Calculated properties

[MACE-MPA-0 (machine-learned potential)] KNaTa2O6 in #225: cell volume per atom = 12.9 Å^3/atom
[PBEsol] Ba2AuO4 in #139: cell volume per atom = 16.0 Å^3/atom
[r2SCAN] LaInSe2 in #31: cell volume per atom = 27.1 Å^3/atom
[HSE12s] Sc4InSiC2 in #187: cell volume per atom = 17.4 Å^3/atom
[rev-vdW-DF2] HfMoSe3Te in P3m1: cell volume per atom = 24.4 Å^3/atom
[r2SCAN] CdAs2 in #98, (110) biaxial strain, ε = -3%: cell volume per atom = 24.4 Å^3/atom
[SCAN] MgCd3 in Pm-3m: cell volume per atom = 20.5 Å^3/atom; vs expt.: MgCd3 (P63/mmc): volume 21.22 Å³/atom (diffraction)
[r2SCAN+D3(BJ)] CaTiO3 in #161: cell volume per atom = 11.2 Å^3/atom; vs expt.: CaTiO3 (Pnma): volume 11.18 Å³/atom (diffraction)
[PBEsol] W2B in I4/mcm, +4.5% uniaxial strain along [100]: cell volume per atom = 12.4 Å^3/atom; vs expt.: unstrained W2B (I4/mcm): volume 12.26 Å³/atom (diffraction)
[MACE-MPA-0 (machine-learned potential)] In2GaSb3 in #156: cell volume per atom = 34.0 Å^3/atom
[HSE06] Sr2ScBiO6 in #148: cell volume per atom = 13.7 Å^3/atom
[PBEsol] BaGa2As2 in #166: cell volume per atom = 25.5 Å^3/atom; vs expt.: BaGa2As2 (P21/c): volume 25.62 Å³/atom (200 K, diffraction)
[r2SCAN+rVV10] CoPdSi in P4/nmm: cell volume per atom = 12.4 Å^3/atom
[r2SCAN+D4] Ag2SiSe3 in #36: cell volume per atom = 24.3 Å^3/atom
[BEEF-vdW] InAu2Sb in #166: cell volume per atom = 24.6 Å^3/atom
[PBEsol] WPt2Cu in Pmmm: cell volume per atom = 14.2 Å^3/atom
[PBEsol] Li2O in #225: cell volume per atom = 8.0 Å^3/atom; vs expt.: volume 8.22 Å³/atom (diffraction)
[r2SCAN] BaMgPd2Zn2 in #164: cell volume per atom = 21.5 Å^3/atom
[r2SCAN] Co2Si in #189: cell volume per atom = 11.1 Å^3/atom; vs expt.: Co2Si (Pnma): volume 10.89 Å³/atom (diffraction)
[BEEF-vdW] Pd4Cu in I4/mmm: cell volume per atom = 15.1 Å^3/atom
[HISS] CN in #58, (010) biaxial strain, ε = -3%: cell volume per atom = 5.7 Å^3/atom
[PET-OMAD-S (machine-learned potential)] Cu2GaBSe4 in #82: cell volume per atom = 18.9 Å^3/atom
[r2SCAN+D3(BJ)] TiSTe in #187, P = 4.5 GPa: cell volume per atom = 20.8 Å^3/atom
[r2SCAN] antifluorite Ca2Ge, (001) biaxial strain, ε = +0.75%: cell volume per atom = 31.2 Å^3/atom; vs expt.: unstrained Ca2Ge (P63mc): volume 31.39 Å³/atom (diffraction)
[r2SCAN] TiSiC2 in #186: cell volume per atom = 11.7 Å^3/atom
[PBEsol] Sc3InN4 in I4/mmm: cell volume per atom = 11.5 Å^3/atom
[LDA] Mg2La2CuAgP4 in Cm: cell volume per atom = 20.5 Å^3/atom
[r2SCAN] PbMg4SeTe4 in I4/mmm, at 4 GPa: cell volume per atom = 25.2 Å^3/atom
[optPBE-vdW] CsRbCu4V2S8 in #6: cell volume per atom = 24.0 Å^3/atom
[HSE06] Ca3NBi in #194: cell volume per atom = 25.1 Å^3/atom; vs expt.: Ca3NBi (Pm-3m): volume 23.36 Å³/atom (diffraction)
[r2SCAN] Al5As2Sb3 in I-4m2, -1% biaxial strain in the (001) plane: cell volume per atom = 26.5 Å^3/atom
[r2SCAN] W5Mo4 in #139, P = 2.5 GPa: cell volume per atom = 15.7 Å^3/atom